[DFT (PBE)] cubic LaPtBi (space group F-43m), lattice fixed to that of LuPtBi (remark: without LO-TO splitting): highest zone-center phonon = 164 cm-1
[DFT (r2SCAN)] trigonal MoSiC2 (space group P3m1), biaxially strained by +2% in the (10-10) plane (remark: without LO-TO splitting): highest zone-center phonon = 769 cm-1
[PET-OMAD-S (machine-learned potential)] rhombohedral Ti2NbTa2Si5 (space group R3m) (remark: without LO-TO splitting): highest zone-center phonon = 400 cm-1
[MACE-MPA-0 (machine-learned potential)] rock-salt CrN (remark: not the ground state; without LO-TO splitting): highest zone-center phonon = 223 cm-1 [lab value: CrN (Fm-3m): highest zone-centre phonon 403 cm⁻¹ (film, 300 K, far-infrared ellipsometry)]
[DFT (PBE)] trigonal SiGe (space group P3m1), under uniaxial strain of -0.5% in the [1-100] direction (remark: without LO-TO splitting): highest zone-center phonon = 463 cm-1 [lab value: Si0.5Ge0.5 (diamond-type random alloy, Fd-3m): highest zone-centre phonon 490 cm⁻¹ (film, 300 K, Raman scattering)]
[DFT (r2SCAN)] tetragonal In2GaP3 (space group I-4m2) (remark: without LO-TO splitting): highest zone-center phonon = 349 cm-1
[DFT (PBEsol)] CuPt-ordered In2PAs (space group R3m) (remark: without LO-TO splitting): highest zone-center phonon = 304 cm-1
[DFT (PBE)] geversite (PtSb2) (remark: without LO-TO splitting): highest zone-center phonon = 186 cm-1 [lab value: highest zone-centre phonon 202 cm⁻¹ (single crystal, 295 K, far-infrared reflectivity)]
[MACE-MPA-0 (machine-learned potential)] tetragonal Li2CdSiSe4 (space group I-4) (remark: without LO-TO splitting): highest zone-center phonon = 370 cm-1
[DFT (PBE)] WZ InAs, biaxially strained by +1% in the (0001) plane (remark: without LO-TO splitting): highest zone-center phonon = 194 cm-1 [lab value: InAs (P63mc): highest zone-centre phonon 217.2 cm⁻¹ (nanostructure, 78 K, Raman scattering)]
[DFT (PBEsol)] tetragonal Al5P3As2 (space group I-4m2) (remark: without LO-TO splitting): highest zone-center phonon = 457 cm-1
[DFT (PBEsol)] trigonal LaBiAl2O6 (space group P-3m1) (remark: without LO-TO splitting): highest zone-center phonon = 858 cm-1